| compound | symmetry | case | measured | method | result |
|---|---|---|---|---|---|
| rhombohedral PbGeO3 | R-3 | temperature: 300, mass of: Pb, mass: 118.7 | - | Boltzmann equation in r2SCAN+rVV10, with Pb's mass set to 118.7 | Tr(κ_ph)/3 at room temperature from the phonon Boltzmann equation at the r2SCAN level, with one atomic species assigned a different mass 14.24 W/mK; phonon thermal conductivity κ_ph in the highest-κ direction at room temperature, from the Boltzmann equation with r2SCAN and a modified mass for one element 20.27 W/mK; minimum over directions of the lattice thermal conductivity κ_l at room temperature from r2SCAN Boltzmann transport with mass substitution on one element 2.17 W/mK; ratio of maximum to minimum directional lattice thermal conductivity at room temperature from the Boltzmann transport equation with r2SCAN and an altered atomic mass for one element 9.34; orientationally averaged lattice thermal conductivity κ_l at room temperature with monoisotopic elements and mass substitution on one species (Peierls–Boltzmann equation, r2SCAN) 14.35 W/mK; mean relative phonon linewidth at room temperature (BTE, r2SCAN, one element's mass changed) 1.23 % |
| rhombohedral Sr6CaZrB6O18 | R-3 | - | - | HSE06 hybrid DFT | total magnetic moment per atom 0.00 μB per atom |
| orthorhombic VMnCuO4 | Cmcm | temperature: 300 | volume = 11.67 Å³/atom (293 K, diffraction) | self-consistent phonons (a learned potential corrected by r2SCAN+U, on DFT's structure as the potential relaxed it when warm) | lowest static mode frequency ω_min of the superlattice at room temperature, calculated by SCPH using an interatomic potential corrected to r²SCAN+U 40 cm^-1; static frequency ω of the lowest-lying zone-boundary phonon that doubles the unit cell, calculated by SCPH at room temperature with a potential corrected to the r2SCAN+U level 47 cm^-1; SCPH-renormalized static frequency of the softest optical phonon at q = 0 and T = 300 K in an ML potential corrected to r2SCAN+U 51 cm^-1; anharmonicity score at room temperature with quantum zero-point motion (SCPH with an r2SCAN+U-corrected potential) 0.26; volume V at room temperature (SCPH, r2SCAN+U-corrected MLIP) 11.77 Å^3/atom; lattice vibrational free energy F_ph(300 K) within SCPH (MLFF corrected to r2SCAN+U) 28.3 meV atom⁻¹ |
| tetragonal Ni2YGe3 | I4/mmm | - | - | phonons alone in r2SCAN, at 300 K | electronic mean free path ℓ at room temperature from r²SCAN, with any spin–orbit coupling correction included 4.7 nm; resistivity due to electron-phonon scattering at room temperature 31.08 μΩ·cm |